DFT results

chalcopyrite silver gallium ditelluride, biaxially strained by +0.5% in the (001) plane
functional: DFT-LDA
remark: doubtful: the gap is so narrow that the bands may be inverted
harmonic average of the effective mass of holes over crystal directions: 0.062 m0

Cd₄GeSiO₈ (space group P2/m), biaxially strained by +2.4% in the (010) plane
functional: GGA-PBEsol
remark: doubtful: two programs disagree under PBEsol
harmonic average of the effective mass of holes over crystal directions: 1.631 m0

In₃GaAl₆As₆Sb₄ (space group C2), uniaxial [100] strain of +2%, laterally clamped
functional: GGA-PBEsol
harmonic average of the effective mass of holes over crystal directions: 0.109 m0
strain energy: 2.847 meV per atom
stress along the uniaxial loading direction (positive for tension): 1.712 GPa

Ca2Ag2STeF2 (space group P4mm)
functional: rev-vdW-DF2
harmonic average of the effective mass of holes over crystal directions: 0.660 m0

C₁₄H₈S₆ (space group P2₁/c), at 1 gigapascals
functional: r2SCAN+D3(BJ)
harmonic average of the effective mass of holes over crystal directions: 1.965 m0

zinc blende boron monophosphide (space group F4̄3m)
functional: r²SCAN
harmonic average of the effective mass of holes over crystal directions: 0.265 m0

C16H16N2Te4 (space group P-1)
functional: HSE06+D3(BJ)
remark: doubtful
harmonic average of the effective mass of holes over crystal directions: 1.884 m0

K₂CdSiTe₄ (space group Fmm2), biaxially strained by +0.75% in the (010) plane
functional: r²SCAN
harmonic average of the effective mass of holes over crystal directions: 0.648 m0
strain energy: 0.530 meV per atom
mean in-plane stress σ∥ (positive = tensile): 0.328 GPa

NaCaAs (space group F-43m), on the lattice of NaCaP
functional: r²SCAN
remark: doubtful
harmonic average of the effective mass of holes over crystal directions: 2.930 m0

neon (space group Im3̄m)
functional: r2SCAN+D3(BJ)
remark: doubtful: two programs disagree under rVV10
harmonic average of the effective mass of holes over crystal directions: 5.629 m0

NaNCO (space group Cmcm), at 8 GPa
functional: rev-vdW-DF2
remark: doubtful
harmonic average of the effective mass of holes over crystal directions: 3.180 m0

PbCdSe₂ (space group P3m1), at 6 gigapascals
functional: GGA-PBEsol
harmonic average of the effective mass of holes over crystal directions: 0.636 m0

CH7N7O4 (space group Pc), +0.75% biaxial strain in the (001) plane
functional: r2SCAN+D3(BJ)
remark: doubtful
harmonic average of the effective mass of holes over crystal directions: 4.823 m0

digallium trisulfide (space group I4₁md)
functional: mTASK
harmonic average of the effective mass of holes over crystal directions: 0.768 m0

C2HgN2 (space group I-42d), at 2 GPa
functional: r2SCAN+D3(BJ)
harmonic average of the effective mass of holes over crystal directions: 2.372 m0

tetragonal caesium lead bromide, -2% uniaxial deformation along [001]
functional: GGA-PBEsol
harmonic average of the effective mass of holes over crystal directions: 0.178 m0
strain energy: 2.409 meV per atom
stress along the uniaxial loading direction (positive for tension): -0.993 GPa
lab value: unstrained CsPbBr3 (Pnma): hole mass 0.26 m_e (angle-resolved photoelectron spectroscopy)

SrAsH (space group R3m)
functional: GGA-PBEsol
harmonic average of the effective mass of holes over crystal directions: 0.229 m0
median optical excitation energy: 3.607 eV

Pb2I3Br (space group P-3m1), on the lattice of Ba2I3Br
functional: r2SCAN-L
remark: doubtful
harmonic average of the effective mass of holes over crystal directions: 1.363 m0

C₁₀H₄Br₄N₂ (space group Cc), at 2 gigapascals
functional: DFT-LDA
harmonic average of the effective mass of holes over crystal directions: 7.010 m0

CuPN2 (space group I-42d)
functional: GLLB-SC
harmonic average of the effective mass of holes over crystal directions: 1.643 m0

PdO2F2 (space group P-1)
functional: r2SCAN+D3(BJ)
remark: doubtful
harmonic average of the effective mass of holes over crystal directions: 3.608 m0

LaScH2ClI3 (space group P3m1)
functional: DFT-LDA
harmonic average of the effective mass of holes over crystal directions: 1.717 m0

Li₂InGaSe₄ (space group I4̄2m)
functional: optB88-vdW
harmonic average of the effective mass of holes over crystal directions: 0.322 m0

CaGaNO (space group Pca2₁)
functional: mBJ
remark: doubtful
harmonic average of the effective mass of holes over crystal directions: 1.415 m0

zinc monoxide (space group R3m), biaxially strained by -3% in the (101̄0) plane
functional: GGA-PBEsol
harmonic average of the effective mass of holes over crystal directions: 0.368 m0
strain energy: 12.48 meV per atom
mean in-plane stress σ∥ (positive = tensile): -5.351 GPa
lab value: unstrained ZnO (P63mc): hole mass 0.59 m_e (overall value)

BeCu₂HfTe₄ (space group I4̄)
functional: GGA-PBEsol
harmonic average of the effective mass of holes over crystal directions: 0.501 m0

C₆H₂B₂Cl₂Se₄ (space group P1̄)
functional: rev-vdW-DF2
remark: doubtful
harmonic average of the effective mass of holes over crystal directions: 2.621 m0

Al₅P₂As₂Sb (space group C2)
functional: TASK
harmonic average of the effective mass of holes over crystal directions: 0.404 m0

La₄PtO₈ (space group Cmmm), at 1.5 gigapascals
functional: r2SCAN+D3(BJ)-ATM
remark: doubtful
harmonic average of the effective mass of holes over crystal directions: 8.628 m0

C₁₂H₁₂F₁₂ (space group P1̄)
functional: HSE
remark: doubtful
harmonic average of the effective mass of holes over crystal directions: 6.606 m0

Cs₂SrSnGeTe₄ (space group Cm), fixed Cs₂SrSnGeSe₄ cell
functional: AM05
harmonic average of the effective mass of holes over crystal directions: 0.416 m0

SnPtO4 (space group Cmmm)
functional: HSE
remark: doubtful
harmonic average of the effective mass of holes over crystal directions: 1.481 m0